EAM (force field) gives the Ta-Cu compound TaCu in P4/nmm, tetragonal (remark: doubtful: it relaxed to a cell whose proportions differ from the given one's by over 8%) a bulk modulus of 112 GPa.

mBEEF gives the Al-Ru-Ga compound Al2RuGa3 in R-3m, rhombohedral a density of states within about 0.2 eV of the Fermi level of 0.466 states/eV per atom.

PET-MAD-S 1.6 (machine-learned potential) gives L12 Pt3In a volume of 16 Å³/atom. As measured, it has a volume of 15.86 Å³/atom (diffraction).

TASK gives Li2ZnGeS4 in I-42m a theoretical band gap of 3.2 eV. Experimentally, Li2ZnGeS4 (α, orthorhombic) has a band gap of 4.07 eV.

r2SCAN meta-GGA gives Ag2Zn2AlGaS6 in P1, triclinic an electron effective mass of 0.21 m_e.

DFT (PBEsol) predicts that NaLiTa2S4 in P-3m1 has an elastic Debye temperature of 391.9 K.

PET-MAD-S 1.6 (machine-learned potential) predicts that Cd4HgTe5 (cadmium mercury telluride) in R3m, rhombohedral (applied [11-20]–[0001] shear of +3%) has a lowest optical phonon at the zone centre (negative if imaginary) of 17.29 cm⁻¹.

DFT (PBEsol) predicts that the Cu-Pt compound Cu3Pt in Pmm2, orthorhombic has a density of states within about 0.2 eV of the Fermi level of 0.339 states/eV per atom, a mean Fermi velocity of 6.262 10⁵ m/s, a Drude plasma energy (mean over directions) of 5.954 eV and a resistivity times mean free path, ρλ (mean over directions) of 10.38 10⁻¹⁶ Ω m².

r2SCAN meta-GGA predicts that In6P5Sb in P3m1, trigonal has a lattice constant a of 4.239 Å, a lattice constant c of 21.00 Å, a density of 4.907 g/cm³ and a mean distance to the nearest neighbour of 2.581 Å.

optB86b-vdW gives CdHgZn2Se4 in P3m1 (+6.75% shear strain between [11-20] and [1-100]) an energy relative to the unstrained cell of 5.515 meV/atom and a shear stress of 1.023 GPa.

r2SCAN meta-GGA gives the Ba-Zn compound Ba4Zn in I4/mmm, tetragonal a bulk modulus of 11 GPa.

r2SCAN meta-GGA predicts that Ta2MoO8 (tantalum molybdenum oxide) in Cmm2, orthorhombic has a density of 6.400 g/cm³, a mean distance to the nearest neighbour of 1.868 Å, a lattice constant a of 3.786 Å, a lattice constant b of 20.60 Å and a mean distance from the Ta site to its 5 nearest neighbours of 1.949 Å.

r2SCAN meta-GGA gives Li3PTeSe3 in Cm, monoclinic (+1.5% isotropic strain within the (100) plane) a theoretical smallest direct gap of 1.968 eV.

r2SCAN meta-GGA predicts that LaIr2B2N in I4/mmm (-0.8% uniaxial strain along [001]) has a mean transverse strain of 0.279 %.

r2SCAN+D3(BJ) gives Lu2Sc2S4BrCl3 in Fmm2, orthorhombic a theoretical band gap of 2.5 eV.

r2SCAN meta-GGA predicts that the Hg-Y-Au-Ga compound HgYAuGa in F-43m, cubic (keeping the MgYAuGa lattice) has a lowest optical phonon at the zone centre (negative if imaginary) of 84.03 cm⁻¹.